Computed values

DFT-PBEsol predicts that HfSnO4 [P2_1] (on the lattice of HfTiO4) has a mean distance to the closest neighbouring atom of 2.017 Å and an average of the 7 shortest interatomic distances from the Sn site of 2.094 Å.
When Ni2SiO4 (Fd-3m) is measured, the volume is 9.30 Å³/atom (296 K, diffraction). MACE-MPA-0 (machine-learned potential) predicts that γ-Ni2SiO4 has an average volume per atom of 9.6 Å3/atom.
PET-OMat-S (machine-learned potential) predicts that CdZnSSe [P3m1] (-0.5% biaxial strain in the (0001) plane) has an E(ε) − E(0) of 0.383 meV/atom and an average in-plane stress (σxx + σyy)/2 (tensile > 0) of -0.502 GPa.
SevenNet-0 (machine-learned potential) predicts that Nb2Se5 [Pmmn] has an average volume per atom of 30.4 Å3/atom.
HSE06@PBE predicts that InGa7P5As3 [Cm] (+1% uniaxial strain along [010]) (remark: doubtful: the k-mesh, or the interpolation on it, may be too coarse) has a calculated smallest valence-to-conduction band gap at the same k-point of 1.494 eV.
DFT-r2SCAN gives NaCrMn3O8 [P-1] (remark: doubtful: it includes the strain energy of another functional's geometry) an E_form of -2.11 eV per atom.
SevenNet-0 (machine-learned potential) gives In2AlN3 [Cmc2_1] (+1% biaxial strain in the (001) plane) an E(ε) − E(0) of 2.418 meV/atom and an average in-plane stress (σxx + σyy)/2 (tensile > 0) of 2.716 GPa.
When unstrained AlN (P63mc) is measured, the band gap is 6.02 eV (298 K, direct). HSE03 predicts that wurtzite AlN [P63mc] (-1% uniaxial strain along [0001]) has a calculated band gap Eg of 5.28 eV.
DFT-r2SCAN gives WMoN2 [P3m1] (+0.75% uniaxial strain along [0001]) a DOS within ~0.2 eV of EF of 0.631 states/eV per atom, an E(ε) − E(0) of 0.911 meV/atom and a uniaxial normal stress (compression negative) of 3.466 GPa.
DFT-PBE predicts that Li2InCl5 [I4/m] has an E_form of -1.40 eV per atom.
DFT-PBE predicts that AgAl3 [C2/m] (started as C2/m) has a density ρ of 4.668 g/cm3, a mean distance to the closest neighbouring atom of 2.841 Å, an a-axis lattice constant of 18.86 Å, a b-axis lattice constant of 2.882 Å, a c-axis length of 4.959 Å and a β angle of the conventional unit cell of 94.77 °.
DFT-PBEsol gives La2TaNbO8 [P2] an E_form of -3.27 eV per atom.